AsIn₅P₄ (I4̄m2), +0.75% biaxial strain in the (001) plane
functional: DFT (PBE)
cell parameter a: 4.281 angstrom
lattice parameter c: 29.74 angstrom
calculated density: 4.710 g/cm³
average nearest-neighbour interatomic distance: 2.600 angstrom
min. In–1NN distance: 2.593 angstrom
longest In–X distance (X = first-shell neighbor): 2.656 angstrom

Co₂Fe₂NiPt (Amm2), -2% biaxial strain in the (001) plane
functional: DFT (PBE)
cell parameter a: 2.829 angstrom
b: 5.539 angstrom
lattice parameter c: 18.53 angstrom
calculated density: 11.06 g/cm³
average nearest-neighbour interatomic distance: 2.454 angstrom
min. Pt–1NN distance: 2.650 angstrom

Na4IrO4 (I4/m), at 15 GPa
functional: DFT (PBEsol)
cell parameter a: 6.699 angstrom
lattice parameter c: 4.435 angstrom
calculated density: 5.810 g/cm³
average nearest-neighbour interatomic distance: 2.035 angstrom
min. Na–1NN distance: 2.216 angstrom
longest Na–X distance (X = first-shell neighbor): 2.238 angstrom
observed: Na4IrO4 (tetragonal, I4/m) at ambient pressure: a = 7.184, c = 4.725 Å (300 K, powder XRD)

C₂TaTi (C2/m), +1.5% uniaxial strain along [001]
functional: r2SCAN meta-GGA
cell parameter a: 10.31 angstrom
b: 3.110 angstrom
lattice parameter c: 5.473 angstrom
calculated density: 9.732 g/cm³
average nearest-neighbour interatomic distance: 2.188 angstrom
min. C–1NN distance: 2.184 angstrom